Simulation summary

Experimentally, ZrB2 (P6/mmm) has a formation enthalpy of -322.6 kJ/mol (single crystal, 298.15 K, recommended value). AlB2-type zirconium boride [P6/mmm, hexagonal] was studied in PET-OMat (a learned potential that was trained on PBE), at its own relaxed structure and not DFT's, where its heat of formation equals -1.0 eV atom⁻¹.
Within PBE+D3, K3NaSn3Se8 (potassium sodium tin selenide) [P4/nbm, tetragonal] is found to have a heat of formation of -0.8 eV atom⁻¹.
Experiment gives Tl2O (R-3m) a formation enthalpy of -43.18 kcal/mol (298 K). Tl2O [R-3m] was studied in LDA, where its heat of formation equals -0.7 eV atom⁻¹.
In experiments on YSb (Fm-3m), the formation enthalpy is -53 kcal/mol (NaCl type). Within revPBE+D3, rock salt yttrium monoantimonide [Fm-3m, cubic] is found to have a heat of formation of -1.2 eV atom⁻¹.
As measured, CuFeO2 (R-3m) has a formation enthalpy of -122.5 kcal/mol (298 K). Within vdW-DF2, rhombohedral copper(I) ferrite is found to have a heat of formation of -1.2 eV atom⁻¹.
Within HSE06, LaRhO3 [Pnma] is found to have a heat of formation of -2.3 eV atom⁻¹.
Within vdW-DF2, half-Heusler LiCdP is found to have a heat of formation of -0.5 eV atom⁻¹.
Measurements on Y5Sn3 (P63/mcm) find a formation enthalpy of -582.4 kJ/mol (calorimetry). the Y-Sn compound Y5Sn3 [P63/mcm, hexagonal] was studied in PET-OMATPES (a learned potential that was trained on r2SCAN), at its own relaxed structure and not DFT's, where its heat of formation equals -0.9 eV atom⁻¹.
In the lab, Sb2O5 (C2/c) shows a formation enthalpy of -971.9 kJ/mol (298 K). Sb2O5 (antimonic oxide) [C2/c, monoclinic] was studied in HSE06, corrected for spin-orbit coupling, where its heat of formation equals -1.2 eV atom⁻¹.
Within MS2, tetradymite-type Sb2Te2Se [R-3m, rhombohedral] is found to have a heat of formation of -0.2 eV atom⁻¹.
Pb4(BO3)2(SO4) [P21/c] was studied in vdW-DF-cx, where its heat of formation equals -1.7 eV atom⁻¹.
CsDyZnTe3 (cesium dysprosium zinc telluride) [Cmcm, orthorhombic] was studied in BEEF-vdW, where its heat of formation equals -1.1 eV atom⁻¹.